{"formula": "hafnium(IV) oxide", "sg": "#137", "case": "applied [001]–[100] shear of +1.5%", "xc": "PBEsol", "mean distance to the nearest neighbour [Å]": 2.056, "shortest distance from Hf to its first shell of neighbours [Å]": 2.055, "longest distance from Hf to its first shell of neighbours [Å]": 2.059}
{"formula": "Al4TeSeS2", "sg": "P3m1", "xc": "PBE+D3(BJ)", "mean electron effective mass [electron masses]": 0.65}
{"formula": "PbVN₂", "sg": "#166", "xc": "r²SCAN", "remark": "doubtful", "density of states within about 0.2 eV of the Fermi level [states/eV per atom]": 0.286}
{"formula": "infinite-layer SrCuO2", "sg": "P4/mmm", "xc": "PBE", "density of states within about 0.2 eV of the Fermi level [states/eV per atom]": 0.188, "mean Fermi velocity [10⁵ m/s]": 6.531, "shear modulus (Hill average) [GPa]": 66.18, "Young's modulus (Hill average) [GPa]": 165.4, "elastic constant C11 [GPa]": 237.7, "elastic constant C12 [GPa]": 113.8}
{"formula": "CeSi", "sg": "Pnma", "case": "-3% uniaxial strain along [010], other dimensions held", "xc": "PBE", "net magnetic moment [μB per atom]": 0.4, "expt.": "unstrained CeSi (orthorhombic FeB-type, Pnma): saturation moment per atom 0.875 μB (single crystal)"}
{"formula": "Cd₄Mn₂Se₃Te₃", "sg": "#6", "case": "-1.2% equibiaxial strain in (001)", "xc": "HSE06", "largest spin moment on one atom [μB]": 4.504}
{"formula": "MgZnW₂O₈", "sg": "#3", "xc": "optB88-vdW", "remark": "doubtful: it includes the strain energy of another functional's geometry", "formation energy [eV per atom]": -2.5}
{"formula": "divanadium pentoxide", "sg": "#139", "case": "under 2.5 GPa", "xc": "PBE", "density of states within about 0.2 eV of the Fermi level [states/eV per atom]": 0.301}
{"formula": "TiTaO₄", "sg": "#166", "xc": "CHGNet 0.3.0 (machine-learned potential)", "elastic constant C44 [GPa]": 124.2, "Poisson's ratio (Hill average)": 0.357, "longitudinal speed of sound in a polycrystal [km/s]": 6.681, "transverse speed of sound in a polycrystal [km/s]": 3.149, "elastic Debye temperature [K]": 489.5}
{"formula": "ordered Al₀.₇₅Ga₀.₂₅As", "sg": "#156", "xc": "GFN1-xTB (tight binding)", "elastic constant C44 [GPa]": 23.17, "Poisson's ratio (Hill average)": 0.307, "Vickers hardness (empirical estimate) [GPa]": 4.324, "longitudinal speed of sound in a polycrystal [km/s]": 4.943, "transverse speed of sound in a polycrystal [km/s]": 2.609, "elastic Debye temperature [K]": 308.9}
{"formula": "HfTiSiGe", "sg": "Pmma", "xc": "PBE", "volume [Å³ per atom]": 17}
{"formula": "Ga5P2As3", "sg": "R3m", "xc": "PBEsol", "calculated band gap [eV]": 0.8, "expt.": "GaAs0.6P0.4 (alloy, F-43m): band gap 1.91 eV (300 K)"}
{"formula": "Cd₂MgBr₆", "sg": "#164", "xc": "PBE", "volume [Å³ per atom]": 31}
{"formula": "CdSiPCl", "sg": "#156", "xc": "rev-vdW-DF2", "lattice constant a [Å]": 4.043, "lattice constant c [Å]": 13.59, "density [g/cm³]": 3.573, "mean distance to the nearest neighbour [Å]": 2.459}
{"formula": "V₃MoO₆", "sg": "#146", "case": "+2.4% [0001] uniaxial strain", "xc": "PET-OMat-S (machine-learned potential)", "remark": "doubtful: it relaxed to a cell whose proportions differ from the given one's by over 8%", "energy relative to the unstrained cell [meV/atom]": 3.261, "uniaxial stress, positive in tension [GPa]": 4.012}
{"formula": "VMn", "sg": "Pm-3m", "xc": "PBEsol", "bulk modulus [GPa]": 267}